Simulation summary

Task: estimate the MACE-MPA-0 (machine-learned potential) result for AgCoW2 (space group Pmmm).
Answer: volume 14.7 Å³/atom

Task: estimate the PBE+D3 result for coloradoite (HgTe).
Answer: volume 36.1 Å³/atom
Measurements on it find a volume of 33.70 Å³/atom (diffraction).

Task: estimate the GFN1-xTB (tight binding) result for Al4P3As (space group Amm2).
Answer: volume 21.4 Å³/atom

Q: What does PET-OMat-S (machine-learned potential) give for Zn4Hg4S7Se (space group P3m1) (uniaxial [0001] strain of -1.5%)?
A: The volume is 23.8 Å³/atom.